Computed values

## InNbWN₄ in P4/nmm
r²SCAN results
E_f: -0.33 eV/atom

## alpha-tin(II) selenide
r2SCAN+rVV10 results
E_f: -0.48 eV/atom
experimental value: formation enthalpy = -83.27 kJ/mol (298 K, Knudsen effusion mass spectrometry)

## Zr₃Nb₂Ge₃ in Cmcm
r²SCAN results
E_f: -0.80 eV/atom

## Cu₂Mn(PO₄)₂ in P1
r2SCAN+U results
E_f: -1.98 eV/atom

## TaFeAl₂ in P1
r²SCAN results
E_f: -0.29 eV/atom

## Pt3C in P21/m
r²SCAN results
E_f: 0.07 eV/atom

## fcc vanadium dihydride, no spin
r²SCAN results
E_f: -0.24 eV/atom

## Zr₄PtB₆ in Cmmm
r²SCAN results
E_f: -1.02 eV/atom